According to DFT (PBEsol), orthorhombic NbMnFe (Imma, no. 74) (+1% [100] uniaxial strain) has a cell volume per atom of 12.5 A^3/atom.

According to PBEsol+D3(BJ)+SOC, rhombohedral C₃H₁₂BN (R3m, no. 160) (at p = 3 GPa) has a cell volume per atom of 6.3 A^3/atom.

At the optB88-vdW level, tetragonal Ca₂CuGa₃Al₄ (P4̄m2, no. 115) shows a cell volume per atom of 19.7 A^3/atom.

At the PBEsol+D3 level, orthorhombic CCl₄ (Fdd2, no. 43) shows a cell volume per atom of 25.1 A^3/atom.

According to DFT (PBEsol), orthorhombic TaW₅Ti (Fmm2, no. 42) has a cell volume per atom of 15.9 A^3/atom.

At the r2SCAN meta-GGA level, tetragonal MgMnSTe (P4/mmm, no. 123) (remark: not the ground state) shows a cell volume per atom of 21.9 A^3/atom.

At the r2SCAN meta-GGA level, TiHfN2 (R-3m) (at 4 GPa) shows a cell volume per atom of 10.4 A^3/atom.

According to SCAN, tetragonal Ir₈Ni (I4/mmm, no. 139) ((110)-plane biaxial strain: +2%) has a cell volume per atom of 13.6 A^3/atom.

According to PET-OMat-S (machine-learned potential), tetragonal Sr₃Hf₂Se₇ (I4/mmm, no. 139) has a cell volume per atom of 29.0 A^3/atom.

According to HSE06 hybrid DFT, orthorhombic Zn₂GaMg (Pmma, no. 51) (+2% [001] uniaxial strain) has a cell volume per atom of 17.3 A^3/atom.

At the r2SCAN meta-GGA level, GaAlP2 (R3m) shows a cell volume per atom of 20.4 A^3/atom.

According to DFT (PBEsol), cubic MgZnPt₆ (Fm3̄m, no. 225) ((111)-plane biaxial strain: -1.6%) has a cell volume per atom of 14.4 A^3/atom.

At the SevenNet-0 (machine-learned potential) level, cubic Mo₁₂IrPt₃ (Fm3̄, no. 202) shows a cell volume per atom of 15.8 A^3/atom.

According to DFT (PBEsol), trigonal AgAlS₂ (P3m1, no. 156) (-0.5% [112̄0] uniaxial strain) has a cell volume per atom of 17.8 A^3/atom. Experiment gives unstrained AgAlS2 (P3m1) a volume of 18.14 Å³/atom (diffraction).

At the DFT (PBEsol) level, Mg2AsBiO6 (R3) shows a cell volume per atom of 11.4 A^3/atom.

According to DFT (PBEsol), CaPt4Ag (F-43m) has a cell volume per atom of 17.5 A^3/atom.

At the SOGGA level, trigonal Cs₂LiCrH₆ (P3̄m1, no. 164) (opposite spins on successive (101̄1) layers) shows a cell volume per atom of 16.1 A^3/atom.

According to DFT (PBEsol), rhombohedral V₆Ru₇ (R3̄m, no. 166) (+1.5% [0001] uniaxial strain) has a cell volume per atom of 13.2 A^3/atom.

According to r2SCAN meta-GGA, Sc6AlGaO (P4/nmm) has a cell volume per atom of 18.8 A^3/atom.

According to HSE06 hybrid DFT, Pd6SbTe2 (I4mm) has a cell volume per atom of 19.0 A^3/atom.

According to r2SCAN meta-GGA, tetragonal PdNi₂In (P4/mmm, no. 123) ((001)-plane biaxial strain: +1%) has a cell volume per atom of 14.0 A^3/atom.

At the EAM (force field) level, monoclinic Fe₂Pd₃Ni₃ (Pm, no. 6) ((001)-plane biaxial strain: +0.75%) shows a cell volume per atom of 12.9 A^3/atom.

At the WC level, orthorhombic La₄Au₃Pb (Pmm2, no. 25) shows a cell volume per atom of 28.1 A^3/atom.

At the vdW-DF-cx level, rhombohedral AgCu (R3̄m, no. 166) (+1.5% [0001] uniaxial strain) shows a cell volume per atom of 14.4 A^3/atom.

According to rev-vdW-DF2, Hf3VS2Se6 (P3m1) has a cell volume per atom of 22.9 A^3/atom.

According to PET-OMat-S (machine-learned potential), tetragonal Ni₂AuIn (P4/mmm, no. 123) has a cell volume per atom of 14.8 A^3/atom.

According to DFT (PBEsol), Cd2Hg3Se2TeS2 (Pm) has a cell volume per atom of 28.3 A^3/atom.

At the r2SCAN meta-GGA level, orthorhombic Mo₂IrAg₂Pt₃ (Pmm2, no. 25) (-1% [001] uniaxial strain) shows a cell volume per atom of 15.4 A^3/atom.

At the PET-MAD-S 1.6 (machine-learned potential) level, tetragonal YScZn₆ (P4/mmm, no. 123) shows a cell volume per atom of 17.7 A^3/atom.

According to Stillinger-Weber (force field), monoclinic Zn₃SeTe₂ (Cc, no. 9) has a cell volume per atom of 26.4 A^3/atom.

At the r2SCAN meta-GGA level, rhombohedral Ti₃Mo₂C₂N₃ (R3m, no. 160) (at p = 16 GPa) shows a cell volume per atom of 9.5 A^3/atom.

According to r2SCAN meta-GGA, orthorhombic SrCaZr₂O₆ (Pmn2₁, no. 31) has a cell volume per atom of 13.5 A^3/atom.